DFT results

Compound  Symmetry  Case  Method  Remark  Result  measured
PbZnTe$_2$  R3m  +2% biaxial (0001) strain at constant perpendicular cell length  optB88-vdW  -  calculated band gap E$_g$ 0.45 eV  -
Co3N  P6322  spins ferromagnetic  v2-sregTM  -  DOS near E$_F$ (about ±0.2 eV) 0.982 states/eV per atom; electron spin polarization in an energy window around E$_F$ -54.08 %; largest atomic spin magnetic moment 1.104 μB  -
PbVO$_3$  P4/mmm  -  HSE06  -  DOS near E$_F$ (about ±0.4 eV) 0.311 states/eV per atom  -
SrMnSb$_2$  P4/nmm  +1.5% biaxial (001) strain at constant perpendicular cell length  r2SCAN  -  largest atomic spin magnetic moment 4.298 μB; ΔE vs. the undeformed cell 4.538 meV atom⁻¹; average in-plane stress (tensile positive) 1.650 GPa  unstrained SrMnSb2 (orthorhombic Pnma): ordered moment 4 μB (single crystal, for Mn, 80 K, single-crystal neutron diffraction)
LaOsAl4  Pmma  +2.4% biaxial strain in the (010) plane, other dimensions held  r2SCAN  -  mean distance to the closest neighbouring atom 2.656 Å; d$_{min}$(Os–first shell) 2.418 Å; longest center-to-vertex distance in the Os coordination polyhedron 2.658 Å  -
Sr3RuO6  C2/m  -1.5% uniaxial strain along [100]  r2SCAN  -  lattice parameter along the a axis 9.859 Å; unit cell dimension b 5.879 Å; cell length c 5.987 Å; density ρ 5.228 g/cm^3; mean distance to the closest neighbouring atom 2.088 Å; d$_{min}$(Sr–first shell) 2.403 Å  -
K$_2$MnCl$_4$Br$_2$  I4/mmm  -1.2% axial strain in the [001] direction  MACE-MPA-0 (machine-learned potential)  -  V/N 29.0 Å³/atom  -
MgTaPd$_6$  P4/mmm  -  r2SCAN  -  formation energy from the elements -0.55 eV atom⁻¹  -
NaYIn$_2$Br$_6$  R3  -  HSE06  -  calculated minimum direct band gap 4.339 eV  -
Na$_2$ZrSeO$_6$  R-3  -  PBEsol  without LO-TO splitting  highest phonon wavenumber at q = 0 (without LO–TO splitting) 834 cm⁻¹  -
Na2PdCl6  R-3  -  vdW-DF-cx  -  V/N 23.0 Å³/atom  -
Mg$_3$Pb$_3$Cu$_4$In$_4$  C2/m  C2/m site ordering, fraction of unlike pairs = 75%  PBEsol  -  V/N 20.6 Å³/atom  -
CrV$_3$P$_4$  Pm  (001) biaxial strain, ε = -1%  vdW-DF-cx  doubtful: the average over energy may be far from the value at the Fermi level itself, and can even change the other way  DOS near E$_F$ (about ±0.2 eV) 0.537 states/eV per atom  -
CdScPS  R3m  -  PBEsol  without LO-TO splitting  highest phonon wavenumber at q = 0 (without LO–TO splitting) 338 cm⁻¹  -
Mn$_4$GaGe$_3$  R3  -  r2SCAN  -  formation energy from the elements -0.09 eV atom⁻¹  -
Rb$_2$BaPb$_2$Te$_4$  C2/m  -  AM05  -  average electron effective mass 0.22 m_e  -
MnCu$_3$  Pm-3m  -  SevenNet-l3i5 (machine-learned potential)  not the ground state  bulk modulus B$_0$ 130 GPa  -
CeSn  I4$_1$/amd  -  WC  -  DOS near E$_F$ (about ±0.2 eV) 3.455 states/eV per atom; average Fermi velocity 1.138 10⁵ m/s; electron spin polarization in an energy window around E$_F$ 57.62 %; largest atomic spin magnetic moment 0.495 μB  -
Mn$_5$SeTe$_4$  I-4m2  at the lattice parameters of Cd$_5$SeTe$_4$  PBEsol  -  bulk modulus B$_0$ 27 GPa  -
elemental chlorine  Cmce  -  rev-vdW-DF2  -  V/N 25.4 Å³/atom  volume 29.12 Å³/atom (160 K, diffraction)
Pd$_8$CuAgIn$_6$  I4/mmm  -  SevenNet-l3i5 (machine-learned potential)  -  formation energy from the elements -0.44 eV atom⁻¹  -
CdTeMoO6  P-421m  +1% uniaxial strain along [110]  PBE0  -  calculated minimum direct band gap 5.172 eV  unstrained CdTeMoO6 (tetragonal, P-421m): band gap 3.59 eV
Hf$_3$Ta$_3$GeSi$_2$  P-62m  -  r2SCAN  -  DOS near E$_F$ (about ±0.2 eV) 0.851 states/eV per atom  -
C15 ScNi$_2$  -  -  r²SCAN+rVV10  -  V/N 13.3 Å³/atom  volume 13.72 Å³/atom (diffraction)
Pb3GeSe4  R-3m  -  HSE06  -  V/N 27.4 Å³/atom  -
Gd$_2$AgZn  P4/mmm  +2% biaxial (001) strain at constant perpendicular cell length  MS-B86bl  -  DOS near E$_F$ (about ±0.2 eV) 0.774 states/eV per atom; average Fermi velocity 3.386 10⁵ m/s; electron spin polarization in an energy window around E$_F$ 20.25 %; largest atomic spin magnetic moment 7.004 μB  -
Co$_4$RhNi  P-6m2  -  HSE06  -  minimum optical phonon frequency ω$_{min}$ at the Γ point (imaginary modes negative) 69.35 cm⁻¹  -
FeNi$_8$Cu$_2$  C2/m  -  r²SCAN-L  -  DOS near E$_F$ (about ±0.4 eV) 0.972 states/eV per atom; electron spin polarization in an energy window around E$_F$ -59.29 %; largest atomic spin magnetic moment 2.857 μB  -
ZrSn2  I41/amd  on the lattice of ZrIn2  r2SCAN  -  DOS near E$_F$ (about ±0.4 eV) 0.551 states/eV per atom  -
FeRh4AgGa2  P4/mmm  -  SCAN+rVV10  -  magnetic moment per atom 0.60 Bohr magnetons per atom  -
Zr$_2$AlB  R-3m  -  PBEsol+SOC  -  DOS near E$_F$ (about ±0.2 eV) 0.586 states/eV per atom; average Fermi velocity 3.824 10⁵ m/s  -
NbV5  Cmmm  -1.5% biaxial strain in the (001) plane  PET-OMAD-S (machine-learned potential)  -  V/N 13.6 Å³/atom  -